[PET-OMAD-S (machine-learned potential)] YIrZn in Cmcm (remark: without LO-TO splitting): highest zone-center phonon frequency = 209 cm-1
[optPBE-vdW] Mn2GaSi in P4/mmm, at the lattice parameters of Mn2AlSi (remark: without LO-TO splitting): highest zone-center phonon frequency = 310 cm-1
[DFT-r2SCAN] SrBi2ZrO6 in R3, under 6 GPa pressure (remark: without LO-TO splitting): highest zone-center phonon frequency = 643 cm-1
[DFT-r2SCAN] SrCu2O2 in I4_1/amd (remark: without LO-TO splitting): highest zone-center phonon frequency = 609 cm-1
[PET-MAD-S 1.6 (machine-learned potential)] Hg2Be4S3Se3 in P3m1 (remark: without LO-TO splitting): highest zone-center phonon frequency = 643 cm-1
[DFT-r2SCAN] CdZn4Se4Te in Cm, at the lattice parameters of MgZn4Se4Te (remark: without LO-TO splitting): highest zone-center phonon frequency = 225 cm-1
[MACE-MPA-0 (machine-learned potential)] Sc2AgC in R-3m (remark: without LO-TO splitting): highest zone-center phonon frequency = 389 cm-1
[DFT-r2SCAN] yttrium orthoaluminate in R-3c, +2.4% biaxial strain parallel to (0001) (remark: without LO-TO splitting): highest zone-center phonon frequency = 738 cm-1
[PET-OMAD-S (machine-learned potential)] Zr6PtAl2 in P-62m (remark: without LO-TO splitting): highest zone-center phonon frequency = 303 cm-1
[DFT-r2SCAN] Cd2PAt in I-42d (remark: without LO-TO splitting): highest zone-center phonon frequency = 354 cm-1
[DFT-PBEsol] Ni3In2Se2 shandite (remark: without LO-TO splitting): highest zone-center phonon frequency = 338 cm-1
[rVV10] InGaSSe in P6_3mc (remark: without LO-TO splitting): highest zone-center phonon frequency = 286 cm-1
[DFT-PBEsol] CsRbLi2Hg2Te4 in Cmm2 (remark: without LO-TO splitting): highest zone-center phonon frequency = 319 cm-1
[PET-OMAD-S (machine-learned potential)] BaLaRu2Ge2 in P4mm (remark: without LO-TO splitting): highest zone-center phonon frequency = 242 cm-1
[DFT-PBEsol] Ti2CrFe in Fm-3m (remark: without LO-TO splitting): highest zone-center phonon frequency = 273 cm-1
[SG4] Ga4P2AsSb in P3m1, -2% uniaxial strain along [1-100] (remark: without LO-TO splitting): highest zone-center phonon frequency = 361 cm-1
[DFT-PBEsol] BaPtZn in P6_3/mmc, [11-20] axis strained uniaxially by -1% (remark: without LO-TO splitting): highest zone-center phonon frequency = 185 cm-1
[DFT-PBEsol] Sr2La2O2Te3 in C2/m (remark: without LO-TO splitting): highest zone-center phonon frequency = 527 cm-1
[SevenNet-0 (machine-learned potential)] ScTi2RuN in I4/mcm (remark: without LO-TO splitting): highest zone-center phonon frequency = 495 cm-1
[DFT-PBEsol] WMoSiGe3 in Amm2 (remark: without LO-TO splitting): highest zone-center phonon frequency = 344 cm-1
[DFT-PBEsol] BaLa2Ag3 in P4/mmm (remark: without LO-TO splitting): highest zone-center phonon frequency = 104 cm-1
[DFT-PBEsol] Au4Al3 in I4/mmm (remark: without LO-TO splitting): highest zone-center phonon frequency = 350 cm-1
[DFT-PBEsol] TiRuAl6 in P4/mmm (remark: without LO-TO splitting): highest zone-center phonon frequency = 380 cm-1
[HSE06+D3(BJ)] LaSc2H3At6 in Cm (remark: without LO-TO splitting): highest zone-center phonon frequency = 1000 cm-1
[SevenNet-l3i5 (machine-learned potential)] RbIrSe2 in R3m (remark: without LO-TO splitting): highest zone-center phonon frequency = 196 cm-1
[DFT-r2SCAN] MnFe2Ni in I4/mmm, +1% biaxial strain in the (001) plane (remark: doubtful: it relaxed to a cell whose proportions differ from the given one's by over 8%; without LO-TO splitting): highest zone-center phonon frequency = 302 cm-1
[DFT-PBEsol] CaIrCuZn in R3m (remark: without LO-TO splitting): highest zone-center phonon frequency = 251 cm-1
[DFT-PBEsol] Mg2Sc2Au4B in I4/mmm (remark: without LO-TO splitting): highest zone-center phonon frequency = 505 cm-1
[SOGGA] zinc-blende ZnSe, +3% axial strain along [001] at fixed cross-section (remark: without LO-TO splitting): highest zone-center phonon frequency = 203 cm-1; vs experimental value: unstrained ZnSe (zinc blende, F-43m): highest zone-centre phonon = 205 cm⁻¹ (powder, 300 K, Raman scattering)
[PET-MAD-S 1.6 (machine-learned potential)] Zr2TaIr in P42/mmc (remark: without LO-TO splitting): highest zone-center phonon frequency = 257 cm-1
[DFT-PBEsol] Mg2C3 in Pnnm, -1.2% biaxial strain in the (001) plane (remark: without LO-TO splitting): highest zone-center phonon frequency = 1758 cm-1
[DFT-PBEsol] BaCoO2 in Cmcm (remark: without LO-TO splitting): highest zone-center phonon frequency = 602 cm-1